InSb2Te4 (space group R-3m) by rev-vdW-DF2 -> density of states within about 0.2 eV of the Fermi level 0.446 states/eV per atom
monoclinic InGa2Te2Se (space group Cm), two-dimensional structure, N = 2 layers by optB88-vdW -> ionization potential 5.04 eV
ceria (CeO2) (space group Fm-3m), Nb substituting for Ce, 1 in 8 by RS-DDH -> computed widest gap near the Fermi level 3.028 eV, computed gap between filled and empty levels 0.000 eV, net spin moment of the cell 1 μB, largest spin moment on one atom 0.172 μB [experiment: undoped CeO2 (Fm-3m): band gap = 3.2 eV (approximate value)]
HfNiAuAl (space group P-3m1), Ta substituting for Hf, 1 in 8 by r2SCAN+SOC -> density of states within about 0.4 eV of the Fermi level 0.421 states/eV per atom
orthorhombic Ag3SeF2 (space group Immm), (010)-oriented surface, 7.7 Å thick film by HSE03+SOC (remark: doubtful) -> work function 5.30 eV
cubic SrYIr4 (space group F-43m), lanthanum-on-strontium substitution, 1/4 substitution by optPBE-vdW -> substitution energy -1.20 eV
TaRhCo4 (space group F-43m) by PBEsol -> density of states within about 0.4 eV of the Fermi level 1.348 states/eV per atom, spin polarisation near the Fermi level -51.86 %, largest spin moment on one atom 1.350 μB
orthorhombic Ti3GaO (space group Cmcm) by HSE12 -> density of states within about 0.4 eV of the Fermi level 0.422 states/eV per atom
tetragonal SrCa2Au3 (space group P4/mmm), (110)-oriented surface, 7.7 Å thick film by PBEsol -> work function 2.80 eV
Ca2Ir2InSn3 (space group Cm) by r2SCAN -> lattice constant a 10.79 Å, lattice constant b 4.363 Å, lattice constant c 7.572 Å, density 8.717 g/cm³, mean distance to the nearest neighbour 2.798 Å, β of the conventional cell 90.32 °
rhombohedral Na2YTlBr6 (space group R3), indium-on-thallium substitution, 1/4 substitution by HSE06 -> lattice constant a 7.568 Å, lattice constant c 20.77 Å, mean distance from the doped site to its 6 nearest neighbours 3.343 Å, change in volume per atom -0.111 %
monoclinic KSnFBr2 (space group P2_1/m), two-dimensional structure, N = 2 layers by SCAN -> ionization potential 6.15 eV
tetragonal CaGa3Al (space group I4mm), neutral aluminum monovacancy, simulation box of 25 atoms by MS1 -> density of states within about 0.4 eV of the Fermi level 0.318 states/eV per atom
orthorhombic Ti2CoNi3Al10 (space group Amm2) by MACE-MPA-0 (machine-learned potential) -> transverse speed of sound in a polycrystal 4.298 km/s, elastic Debye temperature 591.2 K
In5GaN6 (space group R3), C substituting for N (site 4 of 4), 1 in 12 by BEEF-vdW -> substitution energy 2.77 eV
monoclinic Cu3Zn (space group C2/m), neutral zinc monovacancy, 32-atom supercell, Zn-rich conditions by PET-OMAD-S (machine-learned potential) -> formation energy 1.57 eV
monoclinic IrSb2 (space group P2_1/c), (001)-oriented surface, 9.1 Å thick film by rMS-RPBEl -> computed band gap 0.00 eV [experiment: bulk IrSb2 (P21/c): band gap = 0.98 eV (polycrystal, from high-temperature transport measurements)]
triclinic La6As3TeSe2 (space group P-1), chlorine-on-selenium substitution, 1/6 substitution by HSE12s -> density of states within about 0.4 eV of the Fermi level 0.351 states/eV per atom
Rb2PdF3Br (space group Amm2) by vdW-DF-C09 (remark: doubtful) -> electron effective mass 1.49 m_e
VPO4F (space group C2/c) by r2SCAN -> computed widest gap near the Fermi level 1.237 eV, computed gap between filled and empty levels 0.688 eV
Cs2Li2TiSe4 (space group C222) by MACE-MPA-0 (machine-learned potential) -> shear modulus (Hill average) 10.81 GPa, Young's modulus (Hill average) 26.74 GPa, highest zone-centre vibration of the computed cell 364.3 cm⁻¹, Poisson's ratio (Hill average) 0.237, longitudinal speed of sound in a polycrystal 2.914 km/s, transverse speed of sound in a polycrystal 1.712 km/s
hexagonal Mg3In (space group P6_3/mmc), tin-on-indium substitution, 1/12 substitution by HSE06 -> density of states within about 0.4 eV of the Fermi level 0.385 states/eV per atom
Sn2AsTe (space group R-3m), (11-20) surface, 8.4 Å film by WC -> density of states within about 0.2 eV of the Fermi level 0.348 states/eV per atom
rhombohedral MgLa2GeO6 (space group R-3), neutral antisite magnesium on the lanthanum sublattice, 30-atom simulation cell, with respect to the elemental phases by PBEsol -> formation energy 5.38 eV